Computed values

Au2Ba8RhZn in P2/m by r2SCAN meta-GGA -> formation energy -0.36 eV per atom
La2O3 in R-3 by r2SCAN meta-GGA -> formation energy -3.58 eV per atom [measured: La2O3 (P-3m1): formation enthalpy -447.3 kcal/mol]
B2W in R-3m by r2SCAN meta-GGA -> formation energy -0.34 eV per atom
C10H8Br2Fe in P2_1 by r2SCAN+rVV10 -> formation energy 0.06 eV per atom
C10H14Cl4N4Zn in C2/c by r2SCAN+rVV10 -> formation energy -0.35 eV per atom
Tl2CuCoO4 in Fddd by r2SCAN+U+rVV10 -> formation energy -0.75 eV per atom
Cu2Se2Tl in I4/mmm by r2SCAN meta-GGA -> formation energy -0.32 eV per atom [measured: formation enthalpy -118.6 kJ/mol (298 K, EMF of cells with a Cu+ solid electrolyte)]
Fe7Ni2 in P-3m1 by r2SCAN meta-GGA -> formation energy -0.04 eV per atom
BaCrF8Sr2 in P-1 by r2SCAN+U -> formation energy -3.80 eV per atom
GdInSe2 in R-3m by r2SCAN+rVV10 -> formation energy -1.47 eV per atom
AcH2I3 in C2/m by r2SCAN+rVV10 -> formation energy -1.11 eV per atom
Co2CrFe3O24P6 in R3 by r2SCAN+U -> formation energy -2.13 eV per atom
La12Fe6Ge in Im-3 by r2SCAN meta-GGA -> formation energy 0.07 eV per atom
ordered Cs0.5Li0.5EuO2 in Cmcm by r2SCAN meta-GGA -> formation energy -2.59 eV per atom
FrInSe in Cmcm by r2SCAN+rVV10 -> formation energy -0.93 eV per atom
AuCa4Mg in F-43m by r2SCAN meta-GGA -> formation energy -0.37 eV per atom
Mg2PtIn in P63/mmc by r2SCAN meta-GGA -> formation energy -0.61 eV per atom
AlV8 in I4/mmm by r2SCAN meta-GGA -> formation energy -0.08 eV per atom
AsNi2Se2 in P6_3/mmc by r2SCAN+rVV10 -> formation energy -0.34 eV per atom
F6K2NaPb in P2_1/c by r2SCAN meta-GGA -> formation energy -2.70 eV per atom
AgNa4Pu3S8 in R-3m by r2SCAN meta-GGA -> formation energy -1.60 eV per atom
CrGeMnV in F-43m by r2SCAN meta-GGA -> formation energy -0.15 eV per atom
NbRbS6 in Cc by r2SCAN+rVV10 -> formation energy -0.84 eV per atom
CuRhSnTi in F-43m by r2SCAN meta-GGA -> formation energy -0.47 eV per atom
Au3In3Sb in R-3 by r2SCAN meta-GGA -> formation energy -0.12 eV per atom
C2H4N8O6 in P-1 by r2SCAN+rVV10 -> formation energy -0.09 eV per atom
AuCu2Pt in P4/mmm by r2SCAN meta-GGA -> formation energy -0.13 eV per atom
CuLa8Zn2 in C2/m by r2SCAN meta-GGA -> formation energy -0.14 eV per atom
AtCl6Se6W in P-1 by r2SCAN+rVV10 -> formation energy -0.56 eV per atom
CoFe7 in Cmmm by r2SCAN meta-GGA -> formation energy -0.07 eV per atom
NaO4SiYb in Pnma by r2SCAN meta-GGA -> formation energy -3.05 eV per atom
YI2F in Immm by r2SCAN+rVV10 -> formation energy -2.55 eV per atom